| Formula | Space group | Case | expt. | Functional | Remark | Result |
|---|---|---|---|---|---|---|
| half-Heusler NbRuSb | F-43m | - | - | RPA@r2SCAN | - | formation enthalpy -0.49 eV atom⁻¹ |
| HgCd2S2Se | R3m | - | - | PBEsol | - | lowest zone-centre optic mode frequency (negative when imaginary) 25.30 cm^-1 |
| rhombohedral Mo2AuC | R-3m, no. 166 | - | - | PBEsol | - | electrical resistivity at 300 K 31.4 uOhm cm |
| tetragonal Ru2IrNi2Al5 | P4mm, no. 99 | under uniaxial strain of -1.5% in the [100] direction | - | rVV10 | - | DOS near EF (about ±0.2 eV) 0.428 states/eV per atom |
| tetragonal Ag2ZnPbTe4 | I-42m, no. 121 | under 4 GPa pressure | - | LDA | without LO-TO splitting | maximum zone-center phonon frequency (no LO-TO splitting) 218 cm^-1 |
| rhombohedral CsYO2 | R-3m, no. 166 | - | - | PET-MAD-S 1.6 (machine-learned potential) | - | volume 18.6 A^3/atom |
| cubic Zr3Te | Pm-3n, no. 223 | fixed Ti3Te cell | - | PBEsol | - | DOS near EF (about ±0.2 eV) 1.157 states/eV per atom |
| orthorhombic TiCu2 | Cmcm, no. 63 | - | - | EAM (force field) | doubtful: it relaxed to a cell whose proportions differ from the given one's by over 8% | relative energy vs. the P6/mmm polymorph -11.13 meV/atom |
| PtS | P42/m | -1.5% biaxial strain in the (001) plane | unstrained PtS (P42/mmc): volume 18.36 Å³/atom (diffraction) | PBEsol | - | volume 16.5 A^3/atom |
| tetragonal CsRb3Te2 | P-4m2, no. 115 | - | - | PBEsol | - | volume 51.7 A^3/atom |
| V3Zn | Pm-3n | - | - | r2SCAN | - | DOS near EF (about ±0.2 eV) 1.757 states/eV per atom; polycrystalline shear modulus in the Voigt-Reuss-Hill approximation 35.90 GPa; E_Hill 100.9 GPa; c11 265.2 GPa; c12 134.0 GPa; c44 23.41 GPa |
| Y3CuAl3Sn2 | P-62m | - | - | MS-B86bl | - | volume 21.9 A^3/atom |
| AlSF | P4/nmm | - | - | HSE06 | doubtful: the gap is so narrow that the bands may be crossed or inverted | computed min. direct gap 1.244 eV |
| tetragonal Al5P4As | I-4, no. 82 | - | - | PET-OMat-S (machine-learned potential) | - | formation enthalpy -0.60 eV atom⁻¹ |
| hexagonal LuPdSn | P-62m, no. 189 | - | - | PBEsol | - | formation enthalpy -0.94 eV atom⁻¹ |
| Mo2SSe2Te | Pm | -2% biaxial strain in the (001) plane | - | r2SCAN+D3(BJ) | - | E(ε) − E(0) 11.65 meV/atom; mean in-plane stress σ∥ (positive = tensile) -4.545 GPa |
| rhombohedral Ba2Cd3Ag | R-3m, no. 166 | - | - | SevenNet-l3i5 (machine-learned potential) | - | polycrystalline shear modulus in the Voigt-Reuss-Hill approximation 7.75 GPa; E_Hill 21.12 GPa; c11 37.29 GPa; c12 23.95 GPa; c13 20.89 GPa; c33 28.19 GPa |
| LaAg2Al2 | I4/mmm | at 1.5 GPa | - | HSE06 | without LO-TO splitting | maximum zone-center phonon frequency (no LO-TO splitting) 351 cm^-1 |
| orthorhombic Sc3InN4 | Cmmm, no. 65 | - | - | PBEsol | - | computed bandgap 0.71 eV |
| rhombohedral MoAl4 | R-3m, no. 166 | - | - | HSE06 | - | computed bandgap 0.00 eV |
| HfIrSn | F-43m | - | - | HSE06 | - | DOS near EF (about ±0.2 eV) 0.951 states/eV per atom; mean carrier speed at the Fermi energy 3.570 10⁵ m/s |
| monoclinic Cu2ZnSiS2Se2 | C2, no. 5 | - | - | PBEsol | - | effective mass of electrons 0.14 m0 |
| monoclinic Na2SiN2 | C2/m, no. 12 | - | - | GAM | - | effective mass of electrons 0.29 m0 |
| monoclinic MoNi2 | C2/c, no. 15 | - | - | r2SCAN+rVV10 | - | lowest zone-centre optic mode frequency (negative when imaginary) 102.7 cm^-1 |